DFT results

tetragonal AuCu$_3$ (space group I4/mmm), +3% [001] uniaxial strain by PET-OMat-S (machine-learned potential) -> average volume per atom 13.5 Å³/atom [experiment: unstrained AuCu3 (Pm-3m): volume 13.08 Å³/atom (diffraction)]
tetragonal KHCl$_2$ (space group I4/mcm) by HSE06 (remark: doubtful: it includes the strain energy of another functional's geometry) -> heat of formation -1.30 eV atom⁻¹
tetragonal triuranium silicide (space group I4/mcm), under biaxial strain of +0.8% in the (100) plane by r2SCAN -> average volume per atom 19.1 Å³/atom [experiment: unstrained U3Si (I4/mcm): volume 19.77 Å³/atom (diffraction)]
monoclinic HfGe$_2$SSe$_5$ (space group Cm) by LDA -> electronic DOS in a window of about ±0.2 eV centered on the Fermi energy 0.250 states/eV per atom